Calculated properties

formula & space group & system & method & remark & result & expt. \\
\hline
RbClF (001) surface & I4/mmm, tetragonal & 9.2 Å film & rSCAN & doubtful: it includes the strain energy of another functional's geometry & surface energy 0.21 J m⁻² & - \\
Nb$_{13}$Rh$_3$ & Amm2, orthorhombic & - & r2SCAN meta-GGA & - & lattice parameter a 6.554 Å; cell parameter along the b axis 9.187 Å; unit cell dimension c 9.123 Å & - \\
scheelite-type yttrium orthovanadate & - & Au substitutional on vanadium ($\mathrm{Au_{V}}$), 1 in 4 & r2SCAN meta-GGA & - & net magnetic moment of the simulation cell (spin only) 1.998 μ_B; largest atomic spin magnetic moment 0.471 μ_B & - \\
Cr$_2$Ir & Fd$\bar{3}$m, cubic & Cu substitutional on Cr ($\mathrm{Cu_{Cr}}$), 1 in 16 & MS-B86bl & - & substitution energy 1.19 eV & - \\
HgZn$_4$SeTe$_4$ & R3m, rhombohedral & - & r2SCAN meta-GGA & - & cell volume per atom 28.7 Å³/atom & - \\
mercury(II) cyanamide & P2$_1$/c, monoclinic & As substitutional on N ($\mathrm{As_{N}}$) (3-fold site), 1 in 16 & rMS-RPBEl & doubtful: it includes the strain energy of another functional's geometry & substitution energy -0.62 eV & - \\
TlSe-type KInS$_2$ & - & neutral native K interstitial ($\mathrm{K_{i}}$), 32-atom cell, from the pure elements & r2SCAN meta-GGA & - & E$_{form}$ 2.30 eV & - \\
Li$_3$PS$_3$O & Cm, monoclinic & - & r2SCAN meta-GGA & doubtful: the cell and its end members may not have kept one structure & mixing enthalpy with respect to I$\bar{4}$2m Li$_3$PO$_4$ and I$\bar{4}$2m Li$_3$PS$_4$ 40.68 meV/atom & - \\
CuHg$_2$GaTe$_4$ & I$\bar{4}$2m, tetragonal & P substitutional on Te ($\mathrm{P_{Te}}$), 1 in 16 & HSE06 hybrid DFT & - & substitution energy 1.21 eV & - \\
HfTiSe$_3$Te & P2$_1$/m, monoclinic & - & optB86b-vdW & doubtful: the average over energy may be far from the value at the Fermi level itself, and can even change the other way & electronic DOS in a window of about ±0.4 eV centered on the Fermi energy 0.399 states/eV per atom & - \\
Mg$_3$Pd (11$\bar{2}$0) surface & P6$_3$/mmc, hexagonal & 6.9 Å film & HSE06 hybrid DFT & - & workfunction 3.86 eV & - \\
Hf$_6$Zr$_2$Mn & P$\bar{6}$2m, hexagonal & neutral Hf-on-Zr antisite defect ($\mathrm{Hf_{Zr}}$), 27-atom cell & r2SCAN meta-GGA & - & electronic DOS in a window of about ±0.4 eV centered on the Fermi energy 1.072 states/eV per atom & - \\
Sc2SiTe & R-3m & As substituting for Si, 1 in 7 & DFT (PBEsol) & - & electronic DOS in a window of about ±0.4 eV centered on the Fermi energy 0.254 states/eV per atom & - \\
RbTlS & C2/m & neutral Tl vacancy, 36-atom cell, from the pure elements & r2SCAN meta-GGA & - & E$_{form}$ 1.43 eV & - \\
Zr$_4$AlAs (101) surface & P4/mcc, tetragonal & 6.3 Å film & DFT (PBEsol) & - & workfunction 3.58 eV & - \\
C40 CrSi2 & P6222 & Ag substituting for Si, 1 in 18 & HSE06 hybrid DFT & - & calculated largest energy gap near the Fermi level 0.742 eV & undoped CrSi2 (P6222): band gap 0.35 eV \\
Ni2AgTe3 & P-3m1 & S substituting for Te, 1 in 18 & r2SCAN+rVV10 & - & electronic DOS in a window of about ±0.4 eV centered on the Fermi energy 0.307 states/eV per atom & - \\
Hf$_4$Ir$_3$RhAs$_4$ & P$\bar{4}$3m, cubic & - & DFT-LDA & - & mixing enthalpy with respect to F$\bar{4}$3m HfRhAs and F$\bar{4}$3m HfIrAs 0.287 meV/atom & - \\
Tl$_2$ReCl$_6$ (111) surface & Fm$\bar{3}$m, cubic & 11.2 Å film & r2SCAN meta-GGA & not the ground state & electron affinity (EA) 4.53 eV & - \\
CoNi$_2$Cu$_5$ (11$\bar{2}$0) surface & R3m, rhombohedral & 6.2 Å film & r2SCAN meta-GGA & - & surface energy 2.08 J m⁻² & - \\
TaWS$_3$Te & Cm, monoclinic & - & r2SCAN+rVV10 & - & electronic DOS in a window of about ±0.2 eV centered on the Fermi energy 0.484 states/eV per atom & - \\
Y2AuZn3Ga4 & C222 & Ge substituting for Ga (site 1 of 3), 1 in 12 & r2SCAN meta-GGA & - & electronic DOS in a window of about ±0.4 eV centered on the Fermi energy 0.299 states/eV per atom & - \\
TaMoSSe$_3$ & P3m1, trigonal & Sb substitutional on S ($\mathrm{Sb_{S}}$) (next to 3 Mo), 1 in 6 & HSE06+D3(BJ) & - & electronic DOS in a window of about ±0.4 eV centered on the Fermi energy 0.376 states/eV per atom & - \\
Ba$_2$Ag$_4$Sn$_3$Ge & Amm2, orthorhombic & - & PET-MAD-S 1.6 (machine-learned potential) & - & bulk modulus B$_0$ 51 GPa & - \\
Sr$_2$IrO$_3$ (100) surface & Immm, orthorhombic & 5.5 Å film & r2SCAN meta-GGA & doubtful & workfunction 3.33 eV & - \\
V$_2$WMoTe$_8$ & P3m1, trigonal & neutral Te-site vacancy ($\mathrm{v_{Te}}$) (site 7 of 8), 48-atom cell & r2SCAN+rVV10 & doubtful: the moment doesn't fit the electron count, so bands are partly filled on this k-mesh & net magnetic moment of the simulation cell (spin only) 5.778 μ_B; largest atomic spin magnetic moment 1.744 μ_B & - \\
K2NaRhF6 & Fm-3m & (110) surface, 8.9 Å film & HSE06 hybrid DFT & - & VBM depth below vacuum 6.68 eV & - \\
InGaAl3Sb5 & Imm2 & (010) surface, 8.8 Å film & mBEEF & - & VBM depth below vacuum 5.10 eV & - \\
Fe$_3$Pt$_5$CoNi & Pm, monoclinic & - & MACE-MPA-0 (machine-learned potential) & - & heat of formation -0.20 eV/atom & - \\
defect wurtzite HC$_2$N$_3$ (110) surface & - & 3.9 Å film & optB86b-vdW & - & VBM depth below vacuum 6.54 eV & - \\
Ru$_3$Pt$_5$Al$_8$ & Pm$\bar{3}$m, cubic & - & DFT-LDA & - & cell volume per atom 13.4 Å³/atom & - \\
CsNaPo & P4/nmm & - & DFT-LDA & - & bulk modulus B$_0$ 18 GPa & - \\